When FePtGa2 (No. 123) is calculated with SevenNet-0 (machine-learned potential), the lowest zone-center optical phonon frequency (negative if imaginary) is 48.50 cm-1.

We ran SevenNet-0 (machine-learned potential) on ordered ZnSe0.75S0.25 (No. 215) and found that its Hill shear modulus is 23.74 GPa, its polycrystalline Young's modulus (Hill) is 63.05 GPa, its elastic modulus C11 is 80.07 GPa, its elastic modulus C12 is 51.61 GPa, its elastic modulus C44 is 33.45 GPa and its Poisson's ratio (Hill) is 0.328.

We ran AM05 on MnCo3 (No. 194) and found that its near-Fermi-level density of states (DOS, window half-width ≈ 0.2 eV) is 1.666 states/eV per atom, its spin polarisation in the vicinity of the Fermi level is 35.22 % and its maximum local spin moment is 0.576 Bohr magnetons. In the lab, Co0.75Mn0.25 (alloy, Fm-3m) shows an ordered moment of 0.6 μB (for Co, average moment).

We ran GGA-PBEsol on RbLiSe (No. 129) (uniaxial [100] strain of +1.2%) and found that its volume per atom is 26 Å³ per atom.

When LiLa2RuO6 (C2/m) is calculated with BLYP+SOC, the calculated energy gap is 0.2 eV.

We ran PET-OMat-S (machine-learned potential) on NbMo3 (No. 11) and found that its volume per atom is 17 Å³ per atom.

When WCrO6 (P4/nmm) (at 10 GPa) is calculated with r2SCAN meta-GGA, the relative change in volume ΔV/V0 is -10.71 %.

When rock-salt tungsten monocarbide is calculated with PET-MAD-S 1.6 (machine-learned potential), the elastic-constant Debye temperature TD is 432.6 K. In the lab, WC (P-6m2) shows a Debye temperature of 621 K (calorimetric, per gram-atom basis, average or preferred value, low-temperature heat capacity).